- CdZnAs4 [F222]: r²SCAN atomic volume 23.4 Å³ per atom
- KTiF₄ [P2₁/m, monoclinic]: HSE06 (remark: from a coarse k-mesh) mean AM spin splitting at the HSE06 level 0.001 eV
- TlAuO [Cmmm]: rev-vdW-DF2 net magnetization 0.00 Bohr magnetons per atom
- Ti₂Nb₃ [I4/mmm, tetragonal]: GGA-PBE ρ 7.01 g/cm3, energy relative to competing phases 41 meV per atom, E_coh 6.26 eV atom⁻¹, density of states at the Fermi energy 1.81 per eV per atom
- CaTiO3 [R-3]: G0W0@r²SCAN, before the exciton computed fundamental gap from G0W0 without electron–hole interaction 5.97 eV
- PbHgF₄ [R3̄m, rhombohedral]: HSE06 computed band gap 3.35 eV
- MoN [R3m, rhombohedral]: PET-MAD, harmonic (on a structure that the potential relaxed and DFT didn't) MLIP-predicted lowest ω_opt(Γ) (< 0 if imaginary) 51 1/cm, MLIP highest zone-center phonon frequency without the non-analytical correction 557 1/cm, MLIP-predicted frequency of the softest cell-doubling mode (negative for an unstable mode) -196 1/cm, largest imaginary phonon frequency from a machine-learning potential (given as negative, 0 if none) -196 1/cm, highest phonon wavenumber calculated with a machine-learning force field 566 1/cm
- cubic perovskite CsYbF3 [Pm-3m]: r²SCAN net magnetization 0.00 Bohr magnetons per atom
- FeVO₄ [P31c, trigonal]: r²SCAN+U atomic volume 22.1 Å³ per atom; vs experiment: FeVO4 (Cmcm): volume 11.86 Å³/atom (diffraction)
- TaSF₃ [Immm, orthorhombic]: r²SCAN+rVV10 ρ 4.92 g/cm3, energy relative to competing phases 127 meV per atom, E_coh 5.50 eV atom⁻¹
- InVF₃ [C2/m, monoclinic]: r²SCAN+U highest magnetic moment on any atom 2.24 μ_B, magnetization 0.00 T, energy of the lowest non-ferromagnetic order relative to the ferromagnetic state -32 meV per magnetic atom
- Ir₂ZnSn₂ [P3̄m1, trigonal]: r²SCAN atomic volume 18.1 Å³ per atom
- KAg₂SbSe₄ [I222, orthorhombic]: GGA-PBE ρ 4.67 g/cm3, energy relative to competing phases 21 meV per atom, E_coh 2.76 eV atom⁻¹
- Ti₄CdZn [P4/mmm, tetragonal], no spin: r²SCAN bulk modulus B_0 106 GPa
- Sr4Bi2O [I4/mmm], no spin: r²SCAN bulk modulus B_0 42 GPa
- PuVH₉ [P6̄m2, hexagonal]: r²SCAN formation energy from the elements -0.10 eV atom⁻¹
- MgBe₄BN₂ [R3̄m, rhombohedral]: GGA-PBE formation energy from the elements -0.55 eV atom⁻¹
- Ra₃Mn₄O₉ [P6̄m2, hexagonal]: r²SCAN+U atomic volume 14.0 Å³ per atom
- CaYPt [Pnma, orthorhombic]: GGA-PBE formation energy from the elements -0.86 eV atom⁻¹
- Lu(CN₂)Cl [Fmmm, orthorhombic]: GGA-PBE ρ 4.14 g/cm3, energy relative to competing phases 14 meV per atom, E_coh 5.96 eV atom⁻¹
- Fe₃W₇N₁₂ [C2/m, monoclinic]: GGA-PBEsol (remark: the magnetic order is undecided) highest magnetic moment on any atom 2.70 μ_B, magnetization 0.51 T, Fermi-level spin polarization magnitude 22 %
- BaSrOI₂ [Ima2, orthorhombic]: r²SCAN ρ 4.77 g/cm3, energy relative to competing phases 20 meV per atom, E_coh 4.28 eV atom⁻¹
- AgReO₄ [C2/m, monoclinic]: r²SCAN atomic volume 15.6 Å³ per atom; vs experiment: AgReO4 (I41/a): volume 14.18 Å³/atom (297 K, diffraction)
- Nb₄WN₃H₂ [P6̄m2, hexagonal]: r²SCAN highest magnetic moment on any atom 0.24 μ_B, magnetization 0.10 T, Fermi-level spin polarization magnitude 23 %, energy of the lowest non-ferromagnetic order relative to the ferromagnetic state 0.0 meV per magnetic atom
- VOF [Pnma]: r²SCAN+U fit to orders, mean field Curie temperature T_C in the mean-field approximation (energy-mapping method) 424 K
- NaRe₂O₆ [P4/mmm, tetragonal]: r²SCAN atomic volume 12.1 Å³ per atom
- NiCr₂Se₄ [C2/m, monoclinic]: r²SCAN+rVV10 ρ 6.15 g/cm3, energy relative to competing phases 0 meV per atom, E_coh 4.01 eV atom⁻¹
- Ta₃W₂ [I4/mmm, tetragonal]: GGA-PBEsol ρ 18.07 g/cm3, density of states at the Fermi energy 0.87 per eV per atom
- K₂NiCoCl₆ [P3̄m1, trigonal]: r²SCAN+U+rVV10 formation energy from the elements -1.53 eV atom⁻¹
- Eu₂Pd₂Cd [Immm, orthorhombic]: r²SCAN net magnetization 2.89 Bohr magnetons per atom
- Rb2Fe4O7 [P-31m]: r²SCAN net magnetization 0.00 Bohr magnetons per atom
- Li₂ZnO₂ [Cm, monoclinic]: HSE06 formation energy from the elements -1.73 eV atom⁻¹